DFT results

## w-boron nitride (P63mc), -3% uniaxial strain along [11-20]
GGA-PBEsol results
remark: without LO-TO splitting
highest zone-center phonon: 1136 cm⁻¹
observed: unstrained BN (hexagonal, AA' stacking, P63/mmc): highest zone-centre phonon 1367 cm⁻¹ (infrared spectroscopy)

## LiBeAs (P63mc)
GGA-PBEsol results
calculated smallest direct gap: 1.704 eV

## trigonal C2Sn2Ta3Ti (P3m1)
HSE06 results
calculated band gap: 0.00 eV

## cubic V3Zr (Fm-3m)
GGA-PBEsol results
lowest optical phonon at the zone centre (negative if imaginary): 120.9 cm⁻¹

## monoclinic AlAs2GaInSb (Cm)
r2SCAN+SOC results
formation energy: -0.34 eV per atom

## orthorhombic aluminum niobate (Cmmm), +3% uniaxial strain along [100], other dimensions held
HSE06 results
calculated smallest direct gap: 2.950 eV
energy relative to the unstrained cell: 16.34 meV/atom
uniaxial stress, positive in tension: 17.20 GPa

## monoclinic As2SSeTe (P2/m)
rVV10 results
formation energy: -0.12 eV per atom

## ilmenite NiTiO3 (R-3), +3% uniaxial strain along [1-100]
HSE06 results
remark: not the ground state
mean transverse strain: -0.956 %

## orthorhombic AlAs2B4Sb3 (Imm2), +2.25% uniaxial strain along [001]
PET-MAD-S 1.6 (machine-learned potential) results
volume: 18.2 Å³ per atom

## Y3Au3Ag3Al2Ga (Imm2), +3.6% uniaxial strain along [001]
GGA-PBEsol results
longest distance from Ag to its first shell of neighbours: 3.754 Å
mean transverse strain: -1.529 %

## Sr2Au2ZnSi5 (Amm2), +1% uniaxial strain along [100], other dimensions held
MACE-MPA-0 (machine-learned potential) results
lowest optical phonon at the zone centre (negative if imaginary): 60.65 cm⁻¹

## rhombohedral Cd3Hg2SeTe4 (R3m), -1.6% biaxial strain in the (10-10) plane
GGA-PBEsol results
remark: without LO-TO splitting
highest zone-center phonon: 167 cm⁻¹

## cubic CdCs2F6Na (Fm-3m)
r²SCAN results
lattice constant a: 8.917 Å
density: 4.826 g/cm³
mean distance to the nearest neighbour: 2.365 Å
shortest distance from Cs to its first shell of neighbours: 3.154 Å
longest distance from Cs to its first shell of neighbours: 3.154 Å

## monoclinic yttrium niobate (P2/c), at 7.5 GPa
r2SCAN+D3(BJ) results
lowest optical phonon at the zone centre (negative if imaginary): 149.5 cm⁻¹
mean electronic relative permittivity: 4.631
long-wavelength refractive index (mean over directions): 2.152

## rhombohedral GaHg3La4 (R-3m)
r2SCAN+SOC results
volume: 28.9 Å³ per atom

## tetragonal GaKTe2 (I4/mcm)
PET-MAD-S 1.6 (machine-learned potential) results
remark: without LO-TO splitting
highest zone-center phonon: 228 cm⁻¹